| Crystal | Space group | System | Theory | Remark | Result | experiment |
|---|---|---|---|---|---|---|
| tetragonal RhAu8 | I4/mmm | - | LDA | doubtful: it includes the strain energy of another functional's geometry | formation energy 0.08 eV/atom | - |
| cubic Ru11Si5 | Pm-3m | at the lattice parameters of Fe11Si5 | r2SCAN | - | bulk modulus 678 GPa | - |
| BaAg2SiO3Se | Cmm2 | - | PBEsol | doubtful: the gap is so narrow that the bands may be inverted | electron effective mass 0.31 m_e | - |
| orthorhombic Hf3SnO8 | Cmmm | - | HSE06 | doubtful | hole mass (harmonic mean over directions) 0.877 m_e | - |
| triclinic C24H16F4I2N2 | P-1 | ε = +2.4% along [010], all other strain components zero | r2SCAN+D3(BJ) | - | calculated band gap 3.44 eV | - |
| monoclinic RbLiH2Br2Cl2 | C2 | ε = +2.4% along [010], all other strain components zero | PBEsol | - | hole mass (harmonic mean over directions) 1.870 m_e | - |
| alpha-WB | I41/amd | +4.5% uniaxial strain along [100] | r2SCAN | - | density of states within about 0.2 eV of the Fermi level 0.296 states/eV per atom; energy relative to the unstrained cell 26.06 meV/atom; uniaxial stress, positive in tension 17.31 GPa | - |
| tetragonal Hf2CrIr | P4/mmm | - | r2SCAN | - | density of states within about 0.2 eV of the Fermi level 0.548 states/eV per atom; mean Fermi velocity 3.700 10⁵ m/s; spin polarisation near the Fermi level -55.19 %; shear modulus (Hill average) 69.94 GPa; Young's modulus (Hill average) 185.1 GPa; elastic constant C11 226.6 GPa | - |
| CuMoO4 | P4/nbm | - | PBEsol | - | reflectance at 589 nm 28.39 %; refractive index at 589 nm 3.149; extinction coefficient at 589 nm 0.614; refractive index at 193 nm 2.016 | - |
| trigonal Pt4SSe6Te | P3m1 | - | HSE06+D3(BJ) | doubtful: it relaxed to a cell whose proportions differ from the given one's by over 8% | density of states within about 0.4 eV of the Fermi level 0.203 states/eV per atom | - |
| monoclinic Li2CrBr5 | Cm | - | vdW-DF-cx | - | magnetic moment 0.00 μB/atom | - |
| tetragonal CrPt5P | P4/mmm | spin polarisation off | PBEsol | - | density of states within about 0.4 eV of the Fermi level 1.344 states/eV per atom; energy relative to the ferromagnetic start 902.5 meV per Cr atom | - |
| CsIH6 | R-3m | - | PBEsol | - | formation energy 0.59 eV/atom | - |
| monoclinic TiPtNi2Si4 | Pm | - | LAK | doubtful: it includes the strain energy of another functional's geometry | formation energy -0.35 eV/atom | - |
| IrAg2Ni | I4/mmm | - | r2SCAN | - | formation energy 0.48 eV/atom | - |
| triclinic AsSBr | P-1 | - | AFQMC | - | cohesive energy 2.727 eV/atom | - |
| Ti2V3Fe | R-3m | - | HSE06 | - | volume 13.8 Å³/atom | - |
| rhombohedral PbZn3Se4 | R3m | - | r2SCAN | - | lattice constant a 4.057 Å; lattice constant c 43.81 Å; density 5.737 g/cm³; mean distance to the nearest neighbour 2.511 Å | - |
| orthorhombic LiCoN | Pmn2_1 | - | MACE-MPA-0 (machine-learned potential) | - | volume 9.8 Å³/atom | - |
| orthorhombic carbon disulfide (CS2) | Cmce | -0.8% (001) biaxial strain | r2SCAN+D3(BJ) | - | onset of strong absorption (10 per μm) 3.394 eV; reflectance at 589 nm 16.95 %; refractive index at 589 nm 2.400; extinction coefficient at 589 nm 0.000; refractive index at 193 nm 1.236; extinction coefficient at 193 nm 0.050 | - |
| monoclinic In3Ga2AlP6 | Pm | +6.75% shear deformation between [010] and [100] | rSCAN | doubtful | electron effective mass 0.20 m_e | - |
| WNb3C2N2 | P3m1 | - | r2SCAN | - | elastic constant C33 827.4 GPa; elastic constant C44 179.6 GPa; Poisson's ratio (Hill average) 0.238; longitudinal speed of sound in a polycrystal 7.859 km/s; transverse speed of sound in a polycrystal 4.607 km/s; elastic Debye temperature 685.2 K | - |
| tetragonal lithium uranate (Li2UO4) | I4/mmm | - | r2SCAN | - | volume 13.9 Å³/atom | Li2UO4 (Pnma): volume 11.73 Å³/atom (diffraction) |
| trigonal In3Al3P4As2 | P3m1 | - | PBEsol+D3 | - | electron effective mass 0.09 m_e | - |